zinc-blende GaSb in F-43m, on the lattice of GaBi by PET-OMAD-S (machine-learned potential) -> G_VRH 24.62 GPa, E_Hill 57.94 GPa, elastic stiffness coefficient c11 53.61 GPa, elastic stiffness coefficient c12 17.97 GPa, elastic stiffness coefficient c44 30.58 GPa, νH 0.176; vs experiment: unstrained GaSb (F-43m): shear modulus = 34.2 GPa (isotropic average of measured elastic constants), C11 = 88.3 GPa (300 K), C12 = 40.4 GPa (single crystal, 298 K, adiabatic); unstrained GaSb (sphalerite, F-43m): Young's modulus = 76 GPa, Poisson's ratio = 0.3; unstrained GaSb (zincblende, F-43m): C44 = 43.3 GPa (single crystal)
HfPtS2Se2, free-standing 2D crystal by PBEsol -> mean nearest-neighbour (NN) spacing 2.469 angstrom, out-of-plane distance between the outermost atoms 3.088 angstrom, cell parameter a 3.631 angstrom, b 5.974 angstrom, average distance from the Hf site to its 6 nearest neighbors 2.574 angstrom
β-Sn3N4 in No. 176 by PET-OMAD-S (machine-learned potential) (remark: without LO-TO splitting) -> maximum zone-center phonon frequency (no LO-TO splitting) 755 cm-1
trigonal TaW2CN2 in No. 156 by PET-OMat-S (machine-learned potential) -> E_f -0.48 eV atom⁻¹
hexagonal intermetallic Mn3Fe3Sn2 in No. 187, (0001)-plane biaxial strain: +1% by PBEsol -> atomic volume 13.4 Å3/atom
rhombohedral Gd2MnAlO6 (gadolinium manganese aluminum oxide) in No. 148, under 16 GPa by PBE -> atomic volume 10.3 Å3/atom
L12 Ni3Ge by vdW-DF2 -> νH 0.311, longitudinal wave velocity of the polycrystalline aggregate 5.468 km s⁻¹, isotropic aggregate VS 2.861 km s⁻¹, Debye temperature (elastic) 410.9 K
orthorhombic SnGeSi2O8 in No. 35, (001)-plane biaxial strain: -1% by LAK -> conduction-band effective mass 0.34 m0
cubic Mg2HfTiO6 (magnesium hafnium titanium oxide) in No. 225 by PBE (remark: doubtful) -> harmonic mean of the directional hole effective masses 1.521 m0
rock-salt ScN by PBEsol (remark: doubtful) -> atomic volume 11.1 Å3/atom; vs experiment: volume = 11.46 Å³/atom (diffraction)
tetragonal Ge4SnS3Te2 in No. 107 by r2SCAN -> E_f -0.07 eV atom⁻¹
monoclinic PdNi3GeSi3 in No. 6, (100)-plane biaxial strain: -1.5% by PET-OMat-S (machine-learned potential) -> strain energy 3.111 meV/atom, average in-plane normal stress (+ tensile, − compressive) -2.642 GPa
HfSnS4 in Cmmm by r2SCAN -> cell parameter a 8.496 angstrom, b 8.622 angstrom, cell length c 3.739 angstrom, ρ 5.159 g/cm³, mean nearest-neighbour (NN) spacing 2.506 angstrom, shortest S nearest-neighbour distance 2.501 angstrom
tetragonal intermetallic NiCoRuAl3 in No. 99 by r2SCAN (remark: doubtful: it includes the strain energy of another functional's geometry) -> E_f -0.66 eV atom⁻¹
monoclinic Sc4O3S3 in No. 10 by PBEsol -> atomic volume 15.4 Å3/atom
trigonal WSiC2 in No. 156, P3m1 ordered phase, 25% dissimilar pairs by PET-OMat-S (machine-learned potential) -> E_f 0.21 eV atom⁻¹
ScGe2SbS5, free-standing 2D crystal, isotropic in-plane strain of +1% by PBEsol (remark: doubtful) -> electron affinity 5.74 eV
tetragonal PbZrO2Se in No. 123 by PW91 -> calculated minimum vertical band gap 1.172 eV
rhombohedral Ni3ISn2N in No. 160, under uniaxial strain of -1.5% in the [1-100] direction by PBEsol -> D(E) averaged from about 0.2 eV below to about 0.2 eV above EF 0.467 states/eV per atom, strain energy 0.596 meV/atom, axial stress under uniaxial loading (tensile positive) -0.747 GPa
hexagonal Mn2CoFeGe2 (manganese cobalt iron germanide) in No. 187 by PBEsol -> ρ 8.697 g/cm³, mean nearest-neighbour (NN) spacing 2.377 angstrom, cell parameter a 4.040 angstrom, cell length c 4.996 angstrom, average distance from the Fe site to its 11 nearest neighbors 2.529 angstrom
Sr6SnGeO2 in Pmma, Pmma order with 33% unlike pairs by optB88-vdW (remark: doubtful: it includes the strain energy of another functional's geometry) -> E_f -1.81 eV atom⁻¹
orthorhombic Er2Mn2Rh3C4 (erbium manganese rhodium carbide) in No. 69 by PBE -> cell parameter a 5.171 angstrom, b 9.657 angstrom, cell length c 10.61 angstrom
ZrSSe, free-standing 2D crystal by rSCAN (remark: doubtful) -> VBM depth below vacuum 6.24 eV
orthorhombic Se2MoO9 in No. 65, under 3 GPa by PET-MAD-S 1.6 (machine-learned potential) -> atomic volume 12.6 Å3/atom